Computed values

Compound & Symmetry & System & Theory & Remark & Result & measured \\
\hline
CaNiLiGa & R3m & - & r2SCAN & - & volume 18.7 Å³/atom & - \\
cubic potassium titanium niobium oxide K$_{2}$TiNbO$_{6}$ & Fm$\bar{3}$m, no. 225 & - & MACE-MPA-0 (machine-learned potential) & - & volume 12.9 Å³/atom & - \\
rhombohedral indium tin sulfide In$_{2}$SnS & R$\bar{3}$m, no. 166 & - & LDA & - & bulk modulus 56 GPa & - \\
WC-type MoP & - & sheared by +2.25% between the [11$\bar{2}$0] and [1$\bar{1}$00] axes & PBEsol+DMFT & - & largest lasting moment of a d shell in the paramagnet 0.000 μB; largest instantaneous moment of a d shell 1.715 μB; mass enhancement of the quasiparticles 1.090 & - \\
Cu3Au-type NiPt$_{3}$ & - & - & WC & doubtful & spin polarisation near the Fermi level -43.65 % & - \\
tetragonal intermetallic CaMg$_{2}$Pd$_{3}$ & P4/mmm, no. 123 & - & LDA & doubtful: it includes the strain energy of another functional's geometry & energy of formation -0.66 eV/atom & - \\
orthorhombic ordered Sr$_{0.5}$Ca$_{0.5}$Ru$_{2}$P$_{2}$ & Cmmm, no. 65 & - & PET-OMAD-S (machine-learned potential) & - & transverse speed of sound in a polycrystal 3.145 km/s; elastic Debye temperature 403.7 K & - \\
hexagonal BN & P$\bar{6}$m2, no. 187 & - & r2SCAN+rVV10 & without LO-TO splitting & top optical phonon 1375 cm-1 & BN (hexagonal, AA' stacking, P63/mmc): highest zone-centre phonon = 1366 cm⁻¹ (Raman spectroscopy) \\
monoclinic intermetallic Nb$_{5}$Hf & C2/m, no. 12 & uniaxially strained by -0.5% along [100] & r2SCAN & - & theoretical band gap 0.00 eV & - \\
BaNi & P63/mmc & - & r2SCAN & - & density of states within about 0.2 eV of the Fermi level 0.756 states/eV per atom & - \\
PbSn5Se6 & C2/m & - & SOGGA11 & - & lowest optical phonon at the zone centre (negative if imaginary) 56.52 cm⁻¹ & - \\
orthorhombic ordered AlP$_{0.2}$As$_{0.4}$Sb$_{0.4}$ & Imm2, no. 44 & - & r2SCAN & - & theoretical smallest direct gap 1.302 eV & - \\
monoclinic yttrium silver selenide YAgSe$_{2}$ & C2/m, no. 12 & under biaxial strain of +0.5% in the (010) plane & PBEsol & - & static permittivity 15.3 & - \\
cubic intermetallic FeCoAl$_{2}$ & Fm$\bar{3}$m, no. 225 & pressurized to 15 GPa & EAM (force field) & without LO-TO splitting & top optical phonon 339 cm-1 & - \\
orthorhombic GaAlNAs & P222$_{1}$, no. 17 & under biaxial strain of +1% in the (010) plane & HSE06 & - & theoretical band gap 0.00 eV & - \\
orthorhombic ordered Hg$_{0.75}$Cd$_{0.25}$S$_{0.5}$Se$_{0.5}$ & Cmm2, no. 35 & - & PBEsol & - & theoretical band gap 0.00 eV & - \\
Sr3Hf2TiPt6 & Cmmm & - & PET-OMat-S (machine-learned potential) & - & transverse speed of sound in a polycrystal 1.669 km/s; elastic Debye temperature 201.2 K & - \\
rhombohedral francium iridium fluoride FrIrF$_{6}$ & R$\bar{3}$, no. 148 & - & PBEsol & - & transverse speed of sound in a polycrystal 0.883 km/s; elastic Debye temperature 109.9 K & - \\
tetragonal ordered Cs$_{0.5}$Rb$_{0.5}$InO$_{2}$ & I$\bar{4}$, no. 82 & - & MACE-MPA-0 (machine-learned potential) & - & energy of formation -1.61 eV/atom & - \\
monoclinic GaSeBr & P2$_{1}$/m, no. 11 & - & LDA & without LO-TO splitting & top optical phonon 326 cm-1 & - \\
trigonal zirconium titanium nickel silicide ZrTi$_{2}$Ni$_{3}$Si$_{3}$ & P3m1, no. 156 & - & SCAN+rVV10 & - & mean electron mass 0.80 m_e & - \\
rhombohedral cesium scandium sulfide CsScS$_{2}$ & R$\bar{3}$m, no. 166 & - & SevenNet-l3i5 (machine-learned potential) & - & energy of formation -1.69 eV/atom & - \\
hexagonal tantalum niobium carbide TaNb$_{2}$C$_{3}$ & P$\bar{6}$2c, no. 190 & - & PBEsol & - & energy of formation -0.14 eV/atom & - \\
L21 YPd$_{2}$Sn & - & pressurized to 2.5 GPa & SOGGA & - & volume 18.2 Å³/atom & YPd2Sn (Fm-3m) at ambient pressure: volume = 18.96 Å³/atom (diffraction) \\
monoclinic ordered Cs$_{0.5}$Rb$_{0.5}$TlHgS$_{2}$ & P2, no. 3 & - & HSE06 & - & theoretical band gap 2.46 eV & - \\
trigonal BaH$_{2}$CdO$_{2}$Cl$_{2}$ & P3m1, no. 156 & - & rev-vdW-DF2 & - & energy of formation -1.66 eV/atom & - \\
tetragonal calcium hafnium nitride CaHfN$_{2}$ & I$\bar{4}$2d, no. 122 & - & AM05 & doubtful: it includes the strain energy of another functional's geometry & energy of formation -1.39 eV/atom & - \\
Pb3SSeTe & P3m1 & - & PBEsol & doubtful & hole mass (harmonic mean over directions) 0.104 m_e & - \\
monoclinic lead tin telluride Pb$_{3}$SnTe$_{4}$ & C2/m, no. 12 & - & r2SCAN & doubtful & mean electron mass 0.15 m_e & - \\
tetragonal SiAs & I4mm, no. 107 & - & PBEsol & - & density of states within about 0.2 eV of the Fermi level 0.201 states/eV per atom; mean Fermi velocity 15.28 10⁵ m/s; Drude plasma energy (mean over directions) 8.111 eV; Drude plasma energy (in the basal plane) 9.637 eV; Drude plasma energy (along c) 3.413 eV; resistivity times mean free path, ρλ (mean over directions) 11.10 10⁻¹⁶ Ω m² & - \\
trigonal intermetallic Zn$_{7}$Rh$_{2}$ & P$\bar{3}$1m, no. 162 & - & PBEsol & - & theoretical band gap 0.00 eV & - \\
rhombohedral Nb$_{2}$Si$_{3}$C$_{5}$ & R3m, no. 160 & - & PET-OMAD-S (machine-learned potential) & - & energy of formation -0.01 eV/atom & - \\